First-principles data

Q: What does PBE+U give for Ca2FeVO6 (space group C2/m)?
A: The length of lattice vector a is 9.343 Å, the cell parameter along the b axis is 5.429 Å, the length of lattice vector c is 5.446 Å and the ∠(a, c) of the conventional cell is 125.3 degrees.

Task: estimate the DFT (PBE) result for W5GeSi9 (space group Fmm2, No. 42).
Answer: length of lattice vector a 4.586 Å, cell parameter along the b axis 22.92 Å, length of lattice vector c 7.907 Å, ρ 9.947 g/cc, mean NN distance 2.613 Å and smallest first-neighbour distance of tungsten 2.608 Å

Task: estimate the PBE+U result for KNaMnO3 (space group Cmcm).
Answer: length of lattice vector a 5.808 Å, cell parameter along the b axis 10.80 Å and length of lattice vector c 5.513 Å

Q: What does r2SCAN meta-GGA give for MoTiN2 (space group P3m1, No. 156)?
A: The length of lattice vector a is 3.084 Å, the length of lattice vector c is 5.786 Å, the ρ is 5.988 g/cc and the mean NN distance is 1.943 Å.

Q: What does DFT (PBE) give for Hf5SiN8 (space group I-4, No. 82) (pressurized to 4 GPa)?
A: The length of lattice vector a is 7.358 Å, the length of lattice vector c is 6.579 Å, the ρ is 9.627 g/cc, the mean NN distance is 1.930 Å, the smallest first-neighbour distance of nitrogen is 1.790 Å and the largest N–ligand distance in the first coordination shell is 2.144 Å.

Task: estimate the DFT (PBEsol) result for Mn2BaSb2 (space group I4/mmm, No. 139) (uniaxial strain ε = -2.4% along [110]) (remark: not the ground state).
Answer: length of lattice vector a 4.390 Å, length of lattice vector c 12.78 Å, ρ 6.618 g/cc, mean NN distance 2.817 Å, smallest first-neighbour distance of manganese 2.641 Å and largest Mn–ligand distance in the first coordination shell 2.641 Å
When unstrained Mn2BaSb2 (tetragonal ThCr2Si2-type, I4/mmm) is measured, a = 4.397, c = 14.33 Å (single crystal, 300 K, single-crystal XRD).

Q: What does DFT (PBE) give for RuPdGe2 (space group P21) (+2.4% biaxial strain in the (001) plane)?
A: The length of lattice vector a is 5.009 Å, the cell parameter along the b axis is 5.062 Å, the length of lattice vector c is 4.862 Å, the ρ is 9.504 g/cc, the mean NN distance is 2.497 Å and the smallest first-neighbour distance of palladium is 2.521 Å.

Task: estimate the PBE+U result for Sn3CoKO8 (space group Cm, No. 8).
Answer: length of lattice vector a 14.61 Å, cell parameter along the b axis 3.176 Å, length of lattice vector c 10.21 Å and ∠(a, c) of the conventional cell 133.7 degrees

Q: What does DFT (PBE) give for B2 CoGa (space group Pm-3m) (+0.8% uniaxial strain along [111])?
A: The length of lattice vector a is 2.885 Å, the ρ is 8.895 g/cc, the mean NN distance is 2.493 Å, the smallest first-neighbour distance of cobalt is 2.493 Å, the largest Co–ligand distance in the first coordination shell is 2.515 Å and the average Poisson strain is -0.200 %.
In experiments on unstrained CoGa (B2, Pm-3m), a = 2.875 Å.

Q: What does DFT (PBEsol) give for rock-salt TiC (space group Fm-3m) (at 2.5 GPa)?
A: The length of lattice vector a is 4.280 Å, the ρ is 5.074 g/cc, the mean NN distance is 2.140 Å, the smallest first-neighbour distance of carbon is 2.140 Å, the largest C–ligand distance in the first coordination shell is 2.140 Å and the relative volume change is -0.910 %.
Experimentally, TiC (Fm-3m) at ambient pressure has a = 4.33 Å and a density of 4.92 g/cm³ (298 K).

Task: estimate the DFT (PBE) result for α-GaPO4 (space group P3121) (+1.5% biaxial strain in the (0001) plane).
Answer: length of lattice vector a 5.085 Å, length of lattice vector c 11.17 Å, ρ 3.280 g/cc, mean NN distance 1.596 Å, smallest first-neighbour distance of phosphorus 1.547 Å and largest P–ligand distance in the first coordination shell 1.548 Å
When unstrained GaPO4 (trigonal, P3121) is measured, the density is 3.567 g/cm³. When unstrained GaPO4 (α-quartz homeotype, P3121) is measured, a = 4.901, c = 11.048 Å (single crystal, 298 K).

Task: estimate the DFT (PBE) result for Ni17Tm2B3 (space group R-3m, No. 166).
Answer: length of lattice vector a 8.557 Å and length of lattice vector c 12.23 Å

Q: What does DFT (PBE) give for AuKS5 (space group Ibam, No. 72)?
A: The length of lattice vector a is 8.979 Å, the cell parameter along the b axis is 11.03 Å, the length of lattice vector c is 15.72 Å, the ρ is 3.382 g/cc, the mean NN distance is 2.304 Å and the smallest first-neighbour distance of gold is 2.320 Å.
In experiments on AuKS5 (Ibam), a = 8.293, b = 10.746, c = 15.449 Å (diffraction, on the paper's own axes).

Task: estimate the DFT (PBEsol) result for GaInN2 (space group P-4m2, No. 115).
Answer: length of lattice vector a 3.339 Å, length of lattice vector c 4.787 Å, ρ 6.613 g/cc, mean NN distance 2.016 Å, smallest first-neighbour distance of nitrogen 1.974 Å and largest N–ligand distance in the first coordination shell 2.141 Å

Q: What does DFT (PBE) give for Ca5Ni17Ge8 (space group Amm2)?
A: The length of lattice vector a is 4.029 Å, the cell parameter along the b axis is 25.23 Å and the length of lattice vector c is 8.949 Å.
Measurements on it find a = 4.026, b = 25.226, c = 8.986 Å (diffraction, on the paper's own axes).

Task: estimate the r2SCAN meta-GGA result for Zn4MgO5 (space group I-4m2, No. 119).
Answer: length of lattice vector a 3.228 Å, length of lattice vector c 22.74 Å, ρ 5.127 g/cc, mean NN distance 1.972 Å, smallest first-neighbour distance of zinc 1.976 Å and largest Zn–ligand distance in the first coordination shell 1.981 Å

Task: estimate the DFT (PBEsol) result for VTiO4 (space group I41md, No. 109) (under biaxial strain of +0.75% in the (001) plane).
Answer: length of lattice vector a 6.492 Å, length of lattice vector c 5.770 Å, ρ 4.447 g/cc, mean NN distance 1.856 Å, smallest first-neighbour distance of oxygen 1.843 Å and largest O–ligand distance in the first coordination shell 2.054 Å

Q: What does DFT (PBE) give for Al2Y3 (space group P42/mnm, No. 136) (uniaxial strain ε = +2.4% along [001])?
A: The length of lattice vector a is 8.190 Å, the length of lattice vector c is 7.814 Å, the ρ is 4.064 g/cc, the mean NN distance is 2.997 Å, the smallest first-neighbour distance of yttrium is 3.075 Å and the largest Y–ligand distance in the first coordination shell is 3.945 Å.
Experimentally, unstrained Al2Y3 (P42/mnm) has a = 8.239, c = 7.648 Å. Experimentally, unstrained Al2Y3 (phase not stated) has a density of 4.101 g/cm³ (X-ray density).

Task: estimate the DFT (PBEsol) result for InGa2P3 (space group P3m1).
Answer: length of lattice vector a 3.943 Å, length of lattice vector c 9.705 Å, ρ 4.411 g/cc and mean NN distance 2.379 Å

Task: estimate the DFT (PBE) result for LaAgO2 (space group P-6m2) (-4.5% biaxial strain in the (0001) plane).
Answer: length of lattice vector a 4.013 Å, length of lattice vector c 4.970 Å, ρ 6.677 g/cc, mean NN distance 2.317 Å, smallest first-neighbour distance of silver 2.317 Å and largest Ag–ligand distance in the first coordination shell 2.485 Å

Q: What does r2SCAN meta-GGA give for NbRuCuAl (space group Pmmm)?
A: The length of lattice vector a is 3.097 Å, the cell parameter along the b axis is 4.249 Å, the length of lattice vector c is 4.402 Å, the ρ is 8.155 g/cc, the mean NN distance is 2.629 Å and the smallest first-neighbour distance of aluminum is 2.629 Å.

Q: What does DFT (PBE) give for ZnMg6O7 (space group R-3m, No. 166) (under biaxial strain of -1.2% in the (0001) plane)?
A: The length of lattice vector a is 2.977 Å, the length of lattice vector c is 51.88 Å, the ρ is 4.043 g/cc, the mean NN distance is 2.111 Å, the smallest first-neighbour distance of magnesium is 2.097 Å and the largest Mg–ligand distance in the first coordination shell is 2.114 Å.

Q: What does DFT (PBE) give for ErFe3Mn3Sn6 (space group P6mm)?
A: The length of lattice vector a is 5.437 Å and the length of lattice vector c is 8.968 Å.

Q: What does r2SCAN meta-GGA give for MgScSe2I (space group I-4m2)?
A: The length of lattice vector a is 4.313 Å, the length of lattice vector c is 15.95 Å, the ρ is 3.965 g/cc, the mean NN distance is 2.671 Å, the smallest first-neighbour distance of magnesium is 2.580 Å and the largest Mg–ligand distance in the first coordination shell is 2.580 Å.

Q: What does DFT (PBE) give for NiCoRuSi6 (space group P3m1, No. 156) (uniaxial strain ε = -1% along [11-20])?
A: The length of lattice vector a is 3.864 Å, the length of lattice vector c is 9.625 Å, the ρ is 5.205 g/cc, the mean NN distance is 2.334 Å, the smallest first-neighbour distance of ruthenium is 2.394 Å and the largest Ru–ligand distance in the first coordination shell is 2.517 Å.

Q: What does DFT (PBEsol) give for Mn3PtN (space group R-3m)?
A: The length of lattice vector a is 5.392 Å, the length of lattice vector c is 6.554 Å, the ρ is 11.29 g/cc, the mean NN distance is 2.058 Å, the smallest first-neighbour distance of platinum is 2.683 Å and the largest Pt–ligand distance in the first coordination shell is 2.696 Å.

Q: What does DFT (PBE) give for NbP (space group I41md, No. 109) (under biaxial strain of -3% in the (110) plane)?
A: The length of lattice vector a is 3.316 Å, the length of lattice vector c is 11.09 Å, the ρ is 6.753 g/cc, the mean NN distance is 2.465 Å, the smallest first-neighbour distance of phosphorus is 2.465 Å and the largest P–ligand distance in the first coordination shell is 2.561 Å.
Experiment gives unstrained NbP (non-centrosymmetric tetragonal, I41md) a = 3.335, c = 11.379 Å (300 K, powder XRD). Experiment gives unstrained NbP (tetragonal, I41md) a density of 6.54 g/cm³ (theoretical density).

Q: What does PBE+D3(BJ) give for Bi4S3Te3 (space group R3m, No. 160) (uniaxial strain ε = +1% along [1-100])?
A: The length of lattice vector a is 4.216 Å, the length of lattice vector c is 57.40 Å, the ρ is 7.459 g/cc, the mean NN distance is 2.954 Å, the smallest first-neighbour distance of tellurium is 3.019 Å and the largest Te–ligand distance in the first coordination shell is 3.038 Å.

Task: estimate the r2SCAN meta-GGA result for ScInO3 (space group R-3c).
Answer: length of lattice vector a 5.509 Å, length of lattice vector c 14.06 Å, ρ 5.601 g/cc and mean NN distance 2.052 Å

Q: What does DFT (PBEsol) give for alpha-Ge3N4 (under biaxial strain of -2.4% in the (0001) plane)?
A: The length of lattice vector a is 8.032 Å, the length of lattice vector c is 6.052 Å, the ρ is 5.381 g/cc, the mean NN distance is 1.819 Å, the smallest first-neighbour distance of nitrogen is 1.808 Å and the largest N–ligand distance in the first coordination shell is 1.841 Å.
Experiment gives unstrained Ge3N4 (α, P31c) a = 8.202, c = 5.941 Å and a density of 5.25 g/cm³.

Task: estimate the r2SCAN meta-GGA result for MgCd2ZnS4 (space group R3m).
Answer: length of lattice vector a 4.025 Å, length of lattice vector c 39.74 Å, ρ 3.957 g/cc and mean NN distance 2.429 Å

Q: What does r2SCAN meta-GGA give for Ba2BiNbO6 (space group P4/mmm) (at 2.5 GPa)?
A: The length of lattice vector a is 4.267 Å, the length of lattice vector c is 8.522 Å, the ρ is 7.197 g/cc, the mean NN distance is 2.242 Å, the smallest first-neighbour distance of niobium is 1.915 Å and the largest Nb–ligand distance in the first coordination shell is 2.134 Å.